CaAgMgSi2 in I-4m2 (on the lattice of CaAgZnSi2) was studied in PBEsol (remark: without LO-TO splitting), where its maximum zone-center phonon frequency (no LO-TO splitting) equals 527 1/cm.

orthorhombic Ir$_{2}$VNbO$_{8}$ in Immm was studied in LDA, where its calculated band gap equals 0.00 eV.

Within HSE06, tetragonal LuLiS$_{2}$ in I4$_{1}$/amd is found to have a calculated lowest direct band-gap energy E$_{dir}$ of 2.991 eV.

Within HSE06, orthorhombic PtCoB$_{2}$ in Amm2 is found to have a transverse acoustic velocity v$_{T}$ in polycrystalline form of 2.359 km/s and an elastic Debye temperature θ$_{D}$ of 381.0 K.

Within r2SCAN+SOC, Ta3Ti2 in I4/mmm is found to have a DOS within ~0.2 eV of E$_{F}$ of 1.800 states/eV per atom.

orthorhombic Pd$_{2}$LaMg$_{2}$ in Fmmm was studied in SOGGA, where its mean atomic volume equals 20.8 Å³/atom.

tetragonal SiSe$_{2}$ in I-42d (at 6 GPa) was studied in HSE06, where its calculated lowest direct band-gap energy E$_{dir}$ equals 2.494 eV.

tetragonal ordered KCsS$_{0.5}$Se$_{0.5}$ in P4mm was studied in LDA, where its electron effective mass m* equals 0.39 m_0.

Experimentally, Cd0.25Zn0.75O (alloy, P63mc) has a band gap of 2.46 eV (film, near-band-edge luminescence). Within HSE06, tetragonal ordered Cd$_{0.25}$Zn$_{0.75}$O in P-4m2 is found to have a calculated band gap of 1.82 eV.

Within MS2, cubic Mg$_{3}$GeN in Pm-3m is found to have a formation enthalpy of -0.48 eV/atom.

Within r2SCAN, tetragonal Cu$_{2}$AuHf$_{3}$ in P4/mmm is found to have an out-of-plane (c-axis) ρλ product of 22.44 10⁻¹⁶ Ω m².

cubic ZrBa$_{2}$GeO$_{6}$ in Fm-3m was studied in r2SCAN, where its ν$_{H}$ equals 0.246, its longitudinal sound velocity v$_{l}$ (polycrystalline) equals 6.891 km/s, its transverse acoustic velocity v$_{T}$ in polycrystalline form equals 4.002 km/s and its elastic Debye temperature θ$_{D}$ equals 558.7 K.